{"formula": "barite-type barium chromate(VI)", "xc": "r2SCAN+rVV10", "a-axis length [Å]": 9.066, "lattice parameter b [Å]": 5.469, "lattice parameter c [Å]": 7.282, "measured": "a = 9.103, b = 5.526, c = 7.337 Å (diffraction, on the paper's own axes)"}
{"formula": "NiAs-type PtPb", "case": "at the r2SCAN geometry", "xc": "RPA", "E_coh [eV/atom]": 4.56}
{"formula": "monoclinic Hg₃Se₂Br₂", "sg": "C2/m", "case": "structure relaxed with r2SCAN+rVV10", "xc": "DD-r2SCANH with spin-orbit coupling", "calculated smallest valence-to-conduction band separation at the same k-point [eV]": 2.83, "measured": "band gap 2.22 eV (direct)"}
{"formula": "calcite-type cobaltous carbonate", "xc": "BEEF-vdW", "atomic volume [A^3/atom]": 9.8, "measured": "volume 9.39 Å³/atom (diffraction)"}